DFT results

According to DFT-r2SCAN, a (010)-oriented orthorhombic La₃Pd₃Ge surface (Imm2, #44) (6.5 Å slab) has a mean density of states in a window of roughly ±0.2 eV centred on EF of 0.644 states/eV per atom.
According to r2SCAN+D4, a (001)-oriented tetragonal CsAgCl₂ surface (9.7 Å slab) has an E_vac − E_VBM of 5.33 eV.
At the DFT-HSE06 level, a (11-20)-oriented rhombohedral Cd₃Hg₂SeTe₄ surface (R3m, #160) (9.1 Å slab) shows an E_vac − E_VBM of 5.66 eV.
According to rSCAN, a neutral Mg-on-Si antisite in rhombohedral Mg₂Pt₃Si (R-3m, #166) (24-site supercell) has a mean density of states in a window of roughly ±0.4 eV centred on EF of 0.226 states/eV per atom.
According to DFT-PBEsol, tetragonal SrCuRhSb₂ (P4/nmm, #129) has a cell volume per atom of 21.8 Å^3/atom.
According to DFT-PBEsol, cubic Pd₃Cd (Pm-3m, #221) has a mean density of states in a window of roughly ±0.4 eV centred on EF of 0.873 states/eV per atom.
At the PET-OMat-S (machine-learned potential) level, the neutral Pd vacancy (11-fold site) in tetragonal MgPd₅Ga (P4/mmm, #123) (28-site supercell, all Δμ = 0 relative to the elemental phases) shows a defect formation enthalpy ΔHf of 1.12 eV.
According to B1WC, InGa3Al4As8 (C2) has a calculated energy gap of 1.63 eV.
According to DFT-r2SCAN, monoclinic GeSi₅ (P2, #3) has an a of 5.477 Å, a b of 5.477 Å and a c lattice constant of 8.659 Å.
At the HSE06+D3(BJ) level, P substituting for Ga in hexagonal GaTe (P63/mmc) (6.25% P) shows a calculated maximum gap around the Fermi energy of 0.805 eV and a calculated E_LUMO − E_HOMO of 0.805 eV. Experimentally, GaTe (P63/mmc) has a smallest direct gap of 1.45 eV (film, optical transmission).
At the DFT-PBEsol level, a (11-20)-oriented hexagonal TaRuGe surface (P-6m2, #187) (4.3 Å slab) shows a γ_surf of 2.26 J/m^2.
At the DFT-HSE06 level, a (101)-oriented L10 AuCu surface (P4/mmm, #123) (6.6 Å slab) shows a mean density of states in a window of roughly ±0.2 eV centred on EF of 0.258 states/eV per atom.
At the DFT-HSE06 level, a (111)-oriented cubic Pd₂P surface (Fm-3m, #225) (16.3 Å slab) shows a calculated energy gap of 0.00 eV.
At the DFT-PBEsol level, monoclinic K₂IrO₄ (C2/m, #12) shows a polycrystalline longitudinal elastic wave velocity vl of 4.392 km/s, a polycrystalline transverse sound velocity of 2.447 km/s and an elastic-constant Debye temperature TD of 332.7 K.
According to MACE-MPA-0 (machine-learned potential), Ni-site Pt in orthorhombic TiNiP (Pnma, #62) (1 out of 8) has a substitutional energy of 0.54 eV.
At the optB88-vdW level, N-site O in antiperovskite Sc₃InN (1 out of 8) shows a mean density of states in a window of roughly ±0.4 eV centred on EF of 0.517 states/eV per atom.